K6ZnCdH10 [#121], -1% (001) biaxial strain by DFT-r2SCAN -> hole mass (harmonic mean over directions) 2.178 m_e, energy relative to the unstrained cell 0.455 meV/atom, mean in-plane stress, positive in tension -0.305 GPa
TiW6Al [#166] by PET-OMat-S (machine-learned potential) -> volume 16 Å³/atom
HfFeNi6 [P4/mmm] by OFR2 -> density of states within about 0.2 eV of the Fermi level 0.570 states/eV per atom, spin polarisation near the Fermi level -45.74 %, largest spin moment on one atom 3.089 μB
Np3Tl [Pm-3m] by DFT (LDA) -> density of states within about 0.2 eV of the Fermi level 3.536 states/eV per atom, mean Fermi velocity 1.266 10⁵ m/s, spin polarisation near the Fermi level 24.71 %, largest spin moment on one atom 2.320 μB
SnTeS4 [#10], +3% shear deformation between [100] and [010] by DFT (LDA) (remark: doubtful) -> hole mass (harmonic mean over directions) 0.635 m_e
TiCuB [#160] by DFT-r2SCAN -> density 5.843 g/cm³, mean distance to the nearest neighbour 2.176 Å, lattice constant a 2.985 Å, lattice constant c 27.01 Å, shortest distance from Cu to another atom 2.467 Å
AlPO4 [Cmcm] by DFT-PBEsol (remark: doubtful: two programs disagree under PBEsol) -> formation energy -2.6 eV/atom; vs observed: AlPO4 (P3221): formation enthalpy = -1734 kJ/mol (298.15 K, HF solution calorimetry of Juza et al.)
Sn3CdO4 [#38] by DFT (LDA) (remark: doubtful: it includes the strain energy of another functional's geometry) -> formation energy -1.4 eV/atom
PtNb2S6 [#2], ordered C2/m structure by rev-vdW-DF2 -> calculated band gap 0.0 eV
Fe2Co5Ni5 [#12], -0.5% (010) biaxial strain by DFT-r2SCAN -> net magnetic moment 1.5 μB/atom
InSb3S2Te4 [#6], -1% (001) biaxial strain by rev-vdW-DF2 -> energy relative to the unstrained cell 1.221 meV/atom, mean in-plane stress, positive in tension -0.651 GPa
SiO2 [P6322], -3% uniaxial strain along [1-100], other dimensions held by TM -> mean electron effective mass 0.57 m_e; vs observed: SiO2 (amorphous): electron mass = 0.5 m_e (film, tunnelling effective mass, thermally grown thin oxide, Fowler-Nordheim tunnelling)